* Ru2Pt [P-62m]: PBE calculated E$_{gap}$ 0.0 eV
* Al$_{2}$B$_{3}$N$_{4}$P [No. 160]: PBE+D3(BJ) calculated E$_{gap}$ 0.0 eV
* CaCu5-type YCu$_{5}$ [No. 191]: PBEsol calculated E$_{gap}$ 0.0 eV
* NaBeSb [No. 194], (0001) in-plane biaxial strain of -0.8%: LDA calculated E$_{gap}$ 0.9 eV
* HfNb2N3 [P2/m], at 5 GPa: r2SCAN calculated E$_{gap}$ 0.0 eV
* GeSi$_{3}$O$_{8}$ [No. 47], (001)-plane biaxial strain: +2.4%, cell clamped out of plane: HSE06@PBE calculated E$_{gap}$ 5.2 eV
* 8H-silicon carbide, under uniaxial strain of +1.6% in the [1$\bar{1}$00] direction: HSE06@PBE calculated E$_{gap}$ 2.6 eV; vs experimental value: unstrained SiC (8H, P63mc): band gap 2.86 eV (indirect, exciton gap)
* Hf$_{3}$SiO$_{8}$ [No. 71]: GW (G₀W₀@PBE) calculated E$_{gap}$ 4.4 eV
* In$_{2}$Ga$_{6}$TeSe$_{7}$ [No. 156], +1.8% shear, axes [1$\bar{1}$00] and [0001]: HSE06@PBE calculated E$_{gap}$ 1.0 eV
* Y$_{3}$InP$_{4}$ [No. 221]: HSEsol calculated E$_{gap}$ 0.0 eV
* TaGe2 [P6222], -4.5% biaxial strain in the (10-10) plane: revTPSS calculated E$_{gap}$ 0.0 eV; vs experimental value: unstrained TaGe2 (C40, P6222): band gap 0 eV (a metal, no gap)
* InGa$_{2}$AlAs$_{4}$ [No. 115], under uniaxial strain of -2.4% in the [100] direction: HSE06@PBE calculated E$_{gap}$ 1.1 eV
* W$_{3}$MoSe$_{8}$ [No. 25], under uniaxial strain of +0.8% in the [100] direction: HSE06@PBE calculated E$_{gap}$ 1.3 eV
* Li$_{2}$Ca$_{2}$Mg$_{2}$O$_{5}$ [No. 164]: PBE calculated E$_{gap}$ 4.0 eV
* zinc selenide [No. 186]: HSE06@PBE calculated E$_{gap}$ 2.4 eV; vs experimental value: ZnSe (F-43m): band gap 2.7 eV (p-type)
* indium [No. 166]: r2SCAN+D3(BJ) calculated E$_{gap}$ 0.0 eV; vs experimental value: In (phase not stated): band gap 0 eV (a metal, no gap)
* Mg2CdO3 [C2/m], +1.5% biaxial strain in the (100) plane: PBE calculated E$_{gap}$ 1.9 eV
* CdZnS2 [Cm], +1% uniaxial strain along [001]: HSE06@PBE calculated E$_{gap}$ 2.5 eV
* h-ScN [P63/mmc], -2% uniaxial strain along [0001]: PBEsol0 calculated E$_{gap}$ 2.1 eV; vs experimental value: unstrained ScN (rock salt, Fm-3m): band gap 1.2 eV (ARPES)
* InGa2Al3N6 [P31m]: LAK calculated E$_{gap}$ 2.9 eV
* TaNbMoP$_{3}$ [No. 146], (10$\bar{1}$0) in-plane biaxial strain of -1.6%: PBEsol calculated E$_{gap}$ 0.0 eV
* Sn$_{3}$SiO$_{8}$ [No. 10], pressurized to 10 GPa: HSE06@PBE calculated E$_{gap}$ 3.8 eV
* In$_{2}$GaAlSb$_{4}$ [No. 6], (100) in-plane biaxial strain of -0.8%: PBEsol (remark: doubtful: the gap is so narrow that the bands may be crossed or inverted) calculated E$_{gap}$ 0.1 eV
* Ge2SnSiO8 [Immm], -1.6% biaxial strain in the (010) plane: PBEsol calculated E$_{gap}$ 2.3 eV